Calculated properties

[HSE06] VIr3 in P6_3/mmc: average volume per atom = 13.6 Å3/atom; vs observed: VIr3 (Pm-3m): volume 13.85 Å³/atom (diffraction)